Calculated properties

Task: estimate the MACE-MPA-0+D3(BJ) (machine-learned potential) result for substitutional Ge on the Si site (site 1 of 2) in magnesium metasilicate (No. 44) (1 in every 6 substituted).
Answer: substitution energy 3.02 eV

Q: What does DFT-LDA give for InGa2Al2As5 (No. 8)?
A: The energy of formation is -0.36 eV/atom.

Task: estimate the HSE06@PBE result for hexagonal zinc sulfide(10-10) (d_slab = 13.1 Å).
Answer: electron affinity 3.37 eV
In the lab, ZnS (phase not stated) shows an electron affinity of 3.8 eV.

Q: What does GGA-PBEsol give for RhMnS4 (No. 14)?
A: The shortest distance between two atoms is 2.198 Å.

Q: What does GGA-PBEsol give for a (10-10) film of AlAs (about 14 Å thick)?
A: The electron affinity is 3.96 eV.

Q: What does GGA-PBEsol give for WMo6(11-20) (No. 148) (d_slab = 17.6 Å)?
A: The mean distance to the nearest neighbour is 2.640 Å, the distance between the film's outermost nuclei is 16.38 Å and the shortest distance between two atoms is 2.536 Å.

Task: estimate the DFT-LDA result for dimolybdenum nitride (No. 166).
Answer: volume 11.5 Å³/atom
Experimentally, Mo2N (I41/amd) has a volume of 11.76 Å³/atom (diffraction).

Task: estimate the GGA-PBEsol result for CoCuGe2 (No. 31).
Answer: lattice constant a 3.476 Å, lattice constant b 5.337 Å, lattice constant c 5.808 Å, density 8.252 g/cm³, mean distance to the nearest neighbour 2.344 Å and shortest distance between two atoms 2.325 Å

Q: What does GGA-PBE give for a neutral W-on-Mo antisite (next to 5 Ge and 5 Si) in WMo3Ge4Si4 (P4mm) (24-atom cell, from the pure elements)?
A: The defect formation energy is 0.56 eV.

Q: What does GGA-PBE give for a neutral Ru-on-Sb antisite defect in marcasite-type ruthenium diantimonide (+0.8% biaxial strain in the (001) plane, 24-atom supercell)?
A: The mean outward shift of the defect site's first shell of neighbours is -0.164 Å and the largest shift of a host atom is 0.284 Å.

Task: estimate the TPSS result for ordered PbS0.5Se0.5(11-20) (No. 156) (d_slab = 6.3 Å).
Answer: electron affinity 4.01 eV

Q: What does r²SCAN give for a neutral Al-on-Ru antisite defect in RuAl2 (No. 139) ((001) biaxial strain ε = -0.5%, 27-atom cell, Ru-rich limit) (remark: doubtful: it includes the strain energy of another functional's geometry)?
A: The defect formation energy is 4.09 eV.

Task: estimate the GGA-PBEsol result for a neutral Sn-on-Ge antisite defect in Sn2CGe (No. 160) (28-atom host supercell).
Answer: mean outward shift of the defect site's first shell of neighbours 0.116 Å and largest shift of a host atom 0.146 Å

Task: estimate the GGA-PBEsol result for ordered Ge0.5Si0.5O2(100) (No. 4) (d_slab = 4.3 Å).
Answer: surface energy 0.46 J/m2

Task: estimate the GGA-PBEsol result for the (111) surface of Pd (Fm-3m) (9.0 Å film).
Answer: surface energy 1.64 J/m2
As measured, Pd (fcc, Fm-3m) has a mean surface energy of 2.1 J/m².

Task: estimate the PW91 result for ordered Sn0.5Ge0.5(0001) (No. 166) (film thickness: 21.2 Å, termination: H) (remark: doubtful: it includes the strain energy of another functional's geometry).
Answer: surface energy relative to the bulk and H2 molecules 0.428 J/m²